SnB2CGe (space group Ima2), at 9 GPa / DFT-PBEsol / volume per atom 12.9 Å3/atom
SnSe (tin selenide) (space group P6$_3$/mmc, No. 194) / DFT-PBE / volume per atom 28.3 Å3/atom [expt.: SnSe (Fm-3m): volume 27.27 Å³/atom (diffraction)]
Ga4AlAs5 (space group R3m) / optB88-vdW / volume per atom 24.0 Å3/atom
LiFeS2O8 (space group C2/m), +0.75% biaxial strain in the (100) plane / DFT-PBEsol / volume per atom 11.7 Å3/atom
La$_2$ScTa (space group Pmm2, No. 25) / DFT-PBEsol / volume per atom 25.5 Å3/atom
ordered Ca$_{0.5}$Sr$_{0.5}$F$_2$ (space group R-3m, No. 166) / PET-MAD-S 1.6 (machine-learned potential) / volume per atom 14.9 Å3/atom
GeBiSb3Te7 (space group P3m1), -3.6% biaxial strain in the (0001) plane / rev-vdW-DF2 / volume per atom 31.0 Å3/atom
ordered W$_{0.5}$Mo$_{0.5}$S$_2$ (space group P-6m2, No. 187), at 4 GPa / GFN1-xTB (tight binding) / volume per atom 16.3 Å3/atom
Zr$_2$TiO$_6$ (space group P-3m1, No. 164) / SevenNet-l3i5+D3(BJ) (machine-learned potential) / volume per atom 10.6 Å3/atom
K$_2$MgMnF$_6$ (space group C2/m, No. 12) / DFT-PBE / volume per atom 14.4 Å3/atom
omega-tungsten diboride, -1% biaxial strain in the (10-10) plane / PET-MAD-S 1.6 (machine-learned potential) / volume per atom 9.0 Å3/atom [expt.: unstrained WB2 (P63/mmc): volume 8.91 Å³/atom (diffraction)]
RbVMnO6 (space group Imma) / DFT (LDA) / volume per atom 12.4 Å3/atom